Computed values

When E-Mg3Cr2Al18 is calculated with r2SCAN, the m(Cr) is 1.56 μ_B. We ran r²SCAN+rVV10 on Ag2HgSI2 (Cmc21) and found that its modulus of rigidity (G) is 5.5 GPa, its Young modulus is 15.6 GPa, its ν is 0.41, its volumetric mass density is 6.34 g/cm³, its bulk modulus of elasticity is 29.6 GPa and its universal elastic anisotropy index is 1.5. In the lab, Ag2HgSI2 (orthorhombic) shows a density of 6.35 g/cm³ (X-ray density). When La5Au4Zn (P4/mmm) is calculated with r2SCAN, the La 5d partial density of states at the Fermi level per eV per La atom is 1.06, the La 4f partial density of states at the Fermi level per eV per La atom is 0.12, the Au 5d partial density of states at the Fermi level per eV per Au atom is 0.090 and the Zn 3d partial density of states at the Fermi level per eV per Zn atom is 0.020. We ran r²SCAN+rVV10 on GaZr4S8 (R-3m) and found that its L* value is 62, its a* coordinate in CIELAB color space is 0.00, its yellowness (b*) is -13 and its C* is 13. When Pd2Cu2As (C2/c) is calculated with r2SCAN, the average volume of palladium atoms by Bader partitioning is 16.0 Å^3, the average volume of copper atoms by Bader partitioning is 11.2 Å^3 and the average volume of arsenic atoms by Bader partitioning is 14.9 Å^3. We ran r²SCAN+rVV10 on La6MgTe8 (Fm-3m) and found that its D(E_F) with spin-orbit interaction is 0.34 per eV per atom. We ran r²SCAN+rVV10 on Li2AgThCl8 (P-1) and found that its d_NN(Ag–Cl) is 2.48 Å, its d_NN(Li–Cl) is 2.49 Å and its d_NN(Th–Cl) is 2.66 Å. We ran r2SCAN on orthorhombic BaCO3 (Pnma) and found that its V/N is 15.3 Å³ per atom. When BaCO3 (Pnma) is measured, the volume is 15.23 Å³/atom (298 K, diffraction). We ran r2SCAN on La8Zn (I4/mmm) and found that its interband imaginary permittivity ε″ at 3 eV is 7.2 and its interband imaginary permittivity ε″ at 5 eV is 3.5. We ran r²SCAN+rVV10 on CaNb2F12 (C2) and found that its band-gap shift per unit pressure is -63.4 meV/GPa, its calculated ∂E_g/∂(ln V) is 1.12 eV, its calculated volume deformation potential of the minimum direct band gap is 1.05 eV and its bulk modulus of elasticity is 17.7 GPa. When C18H12CuN2O2 (P21/c) is calculated with r²SCAN+rVV10, the V/N is 9.3 Å³ per atom. When C18H14N2 (P21) is calculated with r²SCAN+rVV10, the ΔH_f is 0.00 eV per atom. We ran r2SCAN on BaSr2CaAu (P4/mmm) and found that its density of electronic states at ε_F is 0.88 per eV per atom. When PdCu14As (Amm2) is calculated with r2SCAN, the ħω_p is 4.78 eV, the root-mean-square Fermi velocity is 5.53 ×10⁵ m/s, the λ × ρ_0 is 12.9 ×10⁻¹⁶ Ω m², the ħω_p,min is 4.62 eV, the Drude plasma energy (maximum over directions) is 4.90 eV and the resistivity–mean free path product along the best axis is 12.3 ×10⁻¹⁶ Ω m². We ran r²SCAN+rVV10 on LaZnSbS (R-3m) and found that its D(E_F) with spin-orbit interaction is 0.008 per eV per atom. When YAu4In (P4/mmm) is calculated with r2SCAN, the 4d-projected electron count per Y site in the occupied bands is 2.2, the centroid of the occupied Y 4d PDOS (E_F = 0) is -3.16 eV, the 5d-projected electron count per Au site in the occupied bands is 9.6, the centroid of the occupied Au 5d PDOS (E_F = 0) is -4.71 eV, the 5s-projected electron count per In site in the occupied bands is 1.4 and the centroid of the occupied In 5s PDOS (E_F = 0) is -5.50 eV. When MnGe2O6 (P42/mnm) is calculated with HSE06, the calculated E_g is 2.54 eV. We ran r2SCAN on Sc3Ni2PdGa3 (P-62m) and found that its modulus of the nickel nuclear quadrupole coupling e²Qq/h is 31.3 MHz, its highest-frequency Ni NQR line is 15.6 MHz, its V_zz(Pd) is 4.71 ×10²¹ V/m², its (V_xx − V_yy)/V_zz at the Pd site is 0.00, its modulus of the palladium nuclear quadrupole coupling e²Qq/h is 75.1 MHz and its highest-frequency Pd NQR line is 22.5 MHz. When Ca2PdZn7 (P-4m2) is calculated with r2SCAN (remark: metallic, and in good metals electrons carry most of the heat), the Pugh ratio (K/G) is 3.26, the longitudinal elastic wave velocity (v_l) is 4.06 km/s, the transverse acoustic velocity is 1.89 km/s, the mean acoustic wave velocity is 2.13 km/s, the T_D is 240 K and the minimum lattice thermal conductivity κ_min is 0.63 W/(m·K). When Ca4Mn3AlO10 (Pm) is calculated with HSE06, the calculated smallest direct band-gap energy E_g,dir is 2.04 eV. We ran r²SCAN+rVV10 on KB5O6(OH)4·2H2O (Aea2) and found that its mean Bader charge on potassium atoms is 0.90 e, its mean Bader charge on hydrogen atoms is 0.64 e, its mean Bader charge on boron atoms is 2.43 e and its mean Bader charge on oxygen atoms is -1.51 e. We ran r2SCAN on AgRhGeS4 (Imma) and found that its energy offset between the first and second valence bands is 0.02 eV. When Ir2CuAl4 (R-3m) is calculated with r2SCAN, the modulus of rigidity (G) is 78.4 GPa, the Young modulus is 205 GPa, the ν is 0.30, the volumetric mass density is 9.03 g/cm³, the bulk modulus of elasticity is 173 GPa and the universal elastic anisotropy index is 0.16. When AgGaGe2Se6 (Cc) is calculated with r²SCAN+rVV10, the effective hole mass along a direction 18° from the a axis is 4.3 m_e, the effective hole mass parallel to b is 6.0 m_e and the hole effective mass at 18° from the c* axis is 6.3 m_e. We ran r²SCAN+U on Mn2O(PO4)2 (Pnma) and found that its ΔH_f is -2.09 eV per atom. When Ti2Ni2Rh (P4/mbm) is calculated with r2SCAN, the average volume of titanium atoms by Bader partitioning is 9.4 Å^3, the average volume of nickel atoms by Bader partitioning is 14.2 Å^3 and the average volume of rhodium atoms by Bader partitioning is 19.1 Å^3. We ran r2SCAN on Ge2B2O5 (P1) and found that its V/N is 12.2 Å³ per atom. We ran r2SCAN on RhCu4Zn5 (P4/mmm) and found that its modulus of rigidity (G) is 49.5 GPa, its Young modulus is 133 GPa, its ν is 0.35, its volumetric mass density is 8.99 g/cm³, its bulk modulus of elasticity is 144 GPa and its universal elastic anisotropy index is 5.2. When IrPd2Al4 (Cmmm) is calculated with r2SCAN, the 5d-projected electron count per Ir site in the occupied bands is 8.2, the centroid of the occupied Ir 5d PDOS (E_F = 0) is -3.18 eV, the 4d-projected electron count per Pd site in the occupied bands is 9.3, the centroid of the occupied Pd 4d PDOS (E_F = 0) is -4.32 eV, the 3p-projected electron count per Al site in the occupied bands is 2.1 and the centroid of the occupied Al 3p PDOS (E_F = 0) is -4.05 eV. When PrAsO4 (I41/a) is calculated with r2SCAN, the elastic constant C16 is -28.7 GPa. We ran r2SCAN on LaAu2Al (Pnma) and found that its interband imaginary permittivity ε″ at 3 eV is 9.2 and its interband imaginary permittivity ε″ at 5 eV is 7.9. When Ag3MnF7 (Cm) is calculated with HSE06, the calculated E_g is 1.01 eV.